Computed values

We ran HSE06 on rhombohedral Ga5Al2As4Sb3 in R3m, No. 160 (under biaxial strain of -1.5% in the (10-10) plane) and found that its theoretical band gap is 0.27 eV.
We ran PET-OMat-S (machine-learned potential) on rhombohedral CuCd2Zn3O6 in R3, No. 146 (remark: without LO-TO splitting) and found that its highest zone-center phonon is 495 cm-1.
We ran r²SCAN on monoclinic MgSnO3 in C2/m, No. 12 and found that its formation energy is -2.28 eV/atom.
When cubic LiPtGa2 in Fm-3m, No. 225 is calculated with PET-OMAD-S (machine-learned potential), the formation energy is -0.63 eV/atom.
We ran r²SCAN+D3(BJ)-ATM on orthorhombic HfSiO4 in Pnc2, No. 30 (lattice fixed to that of SiGeO4) (remark: without LO-TO splitting) and found that its highest zone-center phonon is 1133 cm-1. Experiment gives unstrained HfSiO4 (I41/amd) a highest zone-centre phonon of 1022 cm⁻¹ (powder, Raman spectroscopy).
We ran r²SCAN on trigonal ZrTi4NbN6 in P3m1, No. 156 and found that its volume is 10.1 Å³/atom.
We ran r²SCAN on MgIr2Ga in P4/mmm (-0.75% biaxial strain in the (100) plane) (remark: without LO-TO splitting) and found that its highest zone-center phonon is 367 cm-1.
When tetragonal ZnAt2 in P42/nmc, No. 137 is calculated with LDA, the hole mass (harmonic mean over directions) is 0.342 m_e, the shear modulus (Hill average) is 8.51 GPa, the Young's modulus (Hill average) is 22.12 GPa, the elastic constant C11 is 48.49 GPa and the elastic constant C12 is 4.87 GPa.
We ran HSE06 on tetragonal HfTiN2O in I4mm, No. 107 (under biaxial strain of +1.6% in the (110) plane) and found that its theoretical band gap is 2.09 eV.
When Au3In in Pmm2 is calculated with r²SCAN, the density of states within about 0.2 eV of the Fermi level is 0.265 states/eV per atom, the mean Fermi velocity is 12.34 10⁵ m/s, the Drude plasma energy (mean over directions) is 7.729 eV and the resistivity times mean free path, ρλ (mean over directions) is 10.81 10⁻¹⁶ Ω m².
When rhombohedral Pd5Pb in R32, No. 155 is calculated with PBEsol+DMFT, the largest lasting moment of a d shell in the paramagnet is 0.031 μB, the largest instantaneous moment of a d shell is 0.663 μB and the mass enhancement of the quasiparticles is 1.067.
We ran LDA on tetragonal Al2TeSe4 in I4/m, No. 87 and found that its elastic constant C33 is 101.7 GPa, its elastic constant C44 is 22.50 GPa, its Poisson's ratio (Hill average) is 0.213, its longitudinal speed of sound in a polycrystal is 3.777 km/s, its transverse speed of sound in a polycrystal is 2.282 km/s and its elastic Debye temperature is 260.1 K.
We ran LDA on rhombohedral ZrTe2 in R-3m, No. 166 (under biaxial strain of +1% in the (0001) plane) and found that its density of states within about 0.2 eV of the Fermi level is 0.338 states/eV per atom, its mean Fermi velocity is 5.480 10⁵ m/s, its energy relative to the unstrained cell is 1.546 meV/atom and its mean in-plane stress, positive in tension is 0.745 GPa.
We ran PBEsol on tetragonal Sr2CaRuO6 in I4/m, No. 87 and found that its volume is 13.3 Å³/atom.
We ran PBEsol on tetragonal Ca4Pt2FeNiN2 in I4/mmm, No. 139 and found that its bulk modulus is 92 GPa.
We ran PBEsol+DMFT on MoV2S6 in R-3 (+0.8% uniaxial strain along [11-20]) and found that its largest lasting moment of a d shell in the paramagnet is 0.379 μB, its largest instantaneous moment of a d shell is 1.852 μB and its mass enhancement of the quasiparticles is 1.318.
When tetragonal CaRhSn in P4/nmm, No. 129 is calculated with MS0, the density of states within about 0.4 eV of the Fermi level is 0.590 states/eV per atom.
We ran GW (G0W0 from PBEsol) on rhombohedral K4BeP2 in R-3m, No. 166 and found that its theoretical band gap is 2.26 eV.
We ran HSE06 on Pb2ZnSeS2 in C2/c (on the lattice of Pb2SnSeS2) and found that its theoretical smallest direct gap is 1.217 eV.
When GaBP2 in P-4m2 (-0.5% uniaxial strain along [001]) is calculated with PET-OMAD-S (machine-learned potential), the mean lattice thermal conductivity at 300 K is 81.97 W/(m K), the lattice thermal conductivity across the c axis at 300 K is 93.64 W/(m K), the lattice thermal conductivity along the c axis at 300 K is 58.62 W/(m K) and the mean lattice thermal conductivity at 300 K with a single isotope of each element is 89.74 W/(m K).
We ran PBEsol on tetragonal Sc4AuGa3 in P4/mmm, No. 123 and found that its formation energy is -0.68 eV/atom.
We ran HSE06+D3(BJ) on ZrS2 in P63mc and found that its theoretical band gap is 1.49 eV. When ZrS2 (C6, P-3m1) is measured, the band gap is 1.68 eV (indirect).
We ran SG4 on rhombohedral Rb2HfCl6 in R-3, No. 148 and found that its mean electronic relative permittivity is 2.951, its long-wavelength refractive index (mean over directions) is 1.718 and its birefringence (extraordinary less ordinary index) is 0.000.
When GeAsSe in Pnna (+1.5% uniaxial strain along [010]) is calculated with rVV10, the volume is 26.8 Å³/atom. In experiments on unstrained GeAsSe (Pnna), the volume is 24.94 Å³/atom (diffraction).